First-principles data

Q: What does r2SCAN+D3(BJ) give for BiS (bismuth monosulfide) [C2/m, No. 12] (at 3 GPa)?
A: The mass density is 8.486 g/cm3, the average nearest-neighbor distance is 2.819 Å and the average of the 2 shortest interatomic distances from the Bi site is 2.819 Å.
As measured, BiS (phase not stated) at ambient pressure has a density of 7.7 g/cm³.

Task: estimate the DFT-PBEsol result for Hf$_2$Te (hafnium telluride) [Cmcm, No. 63].
Answer: mass density 12.69 g/cm3, average nearest-neighbor distance 2.968 Å, cell parameter a 3.591 Å, cell length b 14.36 Å, c-axis length 4.917 Å and average of the 10 shortest interatomic distances from the Hf site 3.066 Å

Q: What does DFT-r2SCAN give for In$_2$GeO [I$\bar{4}$2d, No. 122]?
A: The mass density is 6.066 g/cm3, the average nearest-neighbor distance is 2.348 Å, the cell parameter a is 5.491 Å, the c-axis length is 11.56 Å and the average of the 2 shortest interatomic distances from the In site is 2.262 Å.

Task: estimate the DFT-r2SCAN result for LuPd5Al4 [P4/mmm].
Answer: mass density 8.885 g/cm3, average nearest-neighbor distance 2.664 Å, cell parameter a 3.097 Å, c-axis length 15.88 Å and average of the 14 shortest interatomic distances from the Lu site 3.081 Å

Q: What does DFT-r2SCAN give for Si [P43212]?
A: The mass density is 2.544 g/cm3, the average nearest-neighbor distance is 2.368 Å, the cell parameter a is 5.665 Å, the c-axis length is 6.854 Å and the average of the 4 shortest interatomic distances from the Si site is 2.375 Å.
As measured, Si (P43212) has a = 5.69, c = 6.77 Å (nanostructure, selected-area electron diffraction). As measured, Si (diamond type, Fd-3m) has a density of 2.33 g/cm³.

Task: estimate the DFT-r2SCAN result for Sn$_8$S$_3$Se$_4$Te [P4/mmm, No. 123].
Answer: mass density 5.753 g/cm3, average nearest-neighbor distance 2.932 Å, cell parameter a 4.234 Å, c-axis length 23.98 Å and average of the 6 shortest interatomic distances from the Sn site 2.996 Å

Task: estimate the DFT-r2SCAN result for Ti$_5$PbSi$_2$ (titanium lead silicide) [I4/mcm, No. 140].
Answer: mass density 6.184 g/cm3, average nearest-neighbor distance 2.600 Å, cell parameter a 6.691 Å, c-axis length 12.06 Å and average of the 10 shortest interatomic distances from the Pb site 2.872 Å

Task: estimate the DFT-HSE06 result for Na$_3$LiAl$_4$C$_4$ (sodium lithium aluminum carbide) [P$\bar{6}$m2, No. 187].
Answer: mass density 2.170 g/cm3, average nearest-neighbor distance 2.288 Å, cell parameter a 6.780 Å, c-axis length 4.457 Å and average of the 3 shortest interatomic distances from the Al site 1.957 Å

Q: What does DFT-r2SCAN give for Sr$_3$MoSe$_6$ (strontium molybdenum selenide) [C2/m, No. 12]?
A: The mass density is 4.672 g/cm3, the average nearest-neighbor distance is 2.704 Å, the cell parameter a is 13.75 Å, the cell length b is 6.296 Å, the c-axis length is 8.713 Å and the β (conventional cell) is 128.3 degrees.

Q: What does DFT-r2SCAN give for ZrAuSb (zirconium gold antimonide) [Pnma, No. 62]?
A: The mass density is 10.54 g/cm3, the average nearest-neighbor distance is 2.841 Å, the cell parameter a is 6.773 Å, the cell length b is 4.063 Å, the c-axis length is 9.383 Å and the average of the 10 shortest interatomic distances from the Sb site is 3.079 Å.

Q: What does DFT-r2SCAN give for Hg3SnSe2Te2 [P4/mmm]?
A: The mass density is 8.748 g/cm3, the average nearest-neighbor distance is 2.931 Å, the cell parameter a is 4.256 Å, the c-axis length is 11.88 Å and the average of the 6 shortest interatomic distances from the Hg site is 3.009 Å.

Task: estimate the DFT-r2SCAN result for PbSn2ZnTe4 [P2/m].
Answer: mass density 6.893 g/cm3, average nearest-neighbor distance 3.061 Å, cell parameter a 7.617 Å, cell length b 4.439 Å, c-axis length 7.703 Å and β (conventional cell) 109.3 degrees

Task: estimate the DFT-r2SCAN result for Al8As3Sb5 [R3m].
Answer: mass density 4.037 g/cm3, average nearest-neighbor distance 2.559 Å, cell parameter a 4.239 Å, c-axis length 83.19 Å and average of the 4 shortest interatomic distances from the Al site 2.599 Å

Q: What does DFT-PBEsol give for intermetallic SrCd$_5$ [F$\bar{4}$3m, No. 216]?
A: The mass density is 7.411 g/cm3, the average nearest-neighbor distance is 3.120 Å, the cell parameter a is 8.351 Å and the mean radius of the first coordination shell around the cadmium site is 3.171 Å.

Q: What does DFT-r2SCAN give for A15 Ta$_3$Au (+1.2% [110] uniaxial strain)?
A: The mass density is 17.27 g/cm3, the average nearest-neighbor distance is 2.685 Å, the d$_{min}$(Ta–first shell) is 2.605 Å, the longest Ta bond length in the first coordination shell is 3.234 Å and the mean transverse strain ε$_{trans}$ is -0.458 %.

Q: What does DFT-r2SCAN give for NaO3I [R3m]?
A: The mass density is 3.736 g/cm3 and the average of the 12 shortest interatomic distances from the Na site is 3.112 Å.
Measurements on NaO3I (Pnma) find a density of 4.28 g/cm³.